[GGA-PBEsol] InPt6Sn (P4/mmm): bulk modulus = 230 GPa
[r²SCAN] ZnAl2SnSb4 (I-42m), (001) surface: surface energy = 0.70 J/m²
[r²SCAN] GaMo4O6 (P4/mbm): net moment = 0.00 μB per atom
[r2SCAN+U] perovskite MnO3V (Pnma): density = 5.11 g/cm³, energy above competing phases = 57 meV/atom
[linear response in PBEsol] In3S4 (C2/m): electron-phonon coupling λ = 0.45
[HSE] Li2MgCrRe2B6P12 (Cm): volume = 13.3 Å³ per atom
[r²SCAN] Ga2Li (Imma): net moment = 0.00 μB per atom
[r2SCAN+rVV10] GaIn3S3Se (P2_1/m): energy of formation = -0.68 eV per atom
[r2SCAN+rVV10] Cd3S4Zn (I-42m): net moment = 0.00 μB per atom
[phonons at Γ and the response to a field (r2SCAN)] Se5S (C2), temperature: 600, bands: hse06, carriers: holes, doping: 19: static permittivity, as AMSET was given it = 7.7, polar phonon's effective energy = 16 meV
[r²SCAN] GeSi3W2 (P4mm): bulk modulus = 222 GPa
[GGA-PBEsol] FePt2Sc (P4/mmm): phonon-limited resistivity at 300 K along the best direction = 10.81 μΩ cm, size of the mean spin polarisation of a current that phonons alone scatter = 0.00 %, largest spin polarisation along any direction of a current that phonons alone scatter = 0.00 %
[r²SCAN] B2Be3 (R-3c): net moment = 0.00 μB per atom
[Boltzmann equation in the hybrid HSE06] Mg2SeS (Pna21): share of the lattice thermal conductivity that is tunnelling between modes at 300 K by the Boltzmann equation in HSE06 = 1.40 %, ratio of the best direction's lattice thermal conductivity to the worst's at 300 K by the Boltzmann equation in HSE06 = 1.12, lattice thermal conductivity in HSE06 at 300 K in the worst direction = 10.3 W/(m K), mean width of the phonons, as a share of their frequency, at 300 K by the Boltzmann equation in HSE06 = 0.82 %, mean lattice thermal conductivity at 300 K by the Boltzmann equation in HSE06 = 10.74 W/(m K)
[phonons alone in r2SCAN, at 300 K] GeRh8Si2Zn (Pm), spin-orbit: if heavy: phonon-limited resistivity at 300 K = 56.39 μΩ cm, mean free path of electrons at 300 K = 3.7 nm
[r2SCAN+D4] CCl2Hf2 (P-3m1): calculated band gap = 0.00 eV
[r²SCAN] AsCdSbZn (P2_1/c): lattice thermal conductivity along a at 300 K by the Boltzmann equation in r2SCAN = 0.96 W/(m K), lattice thermal conductivity along b at 300 K by the Boltzmann equation in r2SCAN = 1.30 W/(m K), lattice thermal conductivity along c at 300 K by the Boltzmann equation in r2SCAN = 1.44 W/(m K), free path beyond which half of the heat is carried at 300 K by the Boltzmann equation in r2SCAN = 67.2 nm, mean lattice thermal conductivity with one isotope of each element at 300 K by the Boltzmann equation in r2SCAN = 1.24 W/(m K), share of the heat-carrying phonons' scattering that is by four-phonon collisions at 300 K by the Boltzmann equation in r2SCAN = 17.8 %
[GGA-PBEsol] AuN3Y4 (R-3m): volume = 16.5 Å³ per atom
[r2SCAN+rVV10] CaPbSe2 (I4_1/amd): bulk modulus = 54 GPa
[r2SCAN with independent particles and HSE06's gap, at long wavelengths] aluminum orthoborate (P2_1/c), gap: HSE06, wavelength: 455, thickness: 500: long-wave refractive index by independent particles = 1.70, long-wave birefringence by independent particles = 0.023
[G0W0 with spin-orbit coupling] AuInZr (F-43m): calculated band gap = 0.50 eV
[r²SCAN] La2Pd11Ga3Th4O10 (Cmcm): net moment = 0.00 μB per atom
[r²SCAN] O8Tc3 (Pmma): largest atomic moment = 0.36 μB, magnetisation = 0.00 T, size of the spin polarisation at Fermi level = 2 %
[HSE06+D3] O3PbRb2 (Cmc2_1): volume = 19.5 Å³ per atom [experiment: volume 20.34 Å³/atom (diffraction)]
[r2SCAN, with independent particles] WPt2 (Immm): film's extinction coefficient k at 365 nm = 4.05, film's refractive index n at 365 nm = 3.45
[Boltzmann equation in r2SCAN] Ag2GeHgS4 (I-42m), temperature: 300: mean width of the phonons, as a share of their frequency, at 300 K by the Boltzmann equation in r2SCAN = 9.26 %
[HSE] AlCdCuTe3 (Cm): calculated least direct gap = 1.52 eV
[r²SCAN] Al5Ta2Zn (P4/mmm): shear modulus = 109 GPa, Young's modulus = 262 GPa
[r²SCAN] BiCdI3Te (P3m1): volume = 39.6 Å³ per atom
[r2SCAN+rVV10, calibrated] SnTaS2 (P63/mmc), element: Sn: isomer shift of ¹¹⁹Sn = 3.06 mm/s
[Boltzmann equation in r2SCAN] CsCuGeTe3 (P4cc), temperature: 300: mean width of the phonons, as a share of their frequency, in r2SCAN at 300 K = 9.8 %
[r2SCAN+rVV10] As2Se2S (R-3m), (0001) surface: surface energy = 0.17 J/m²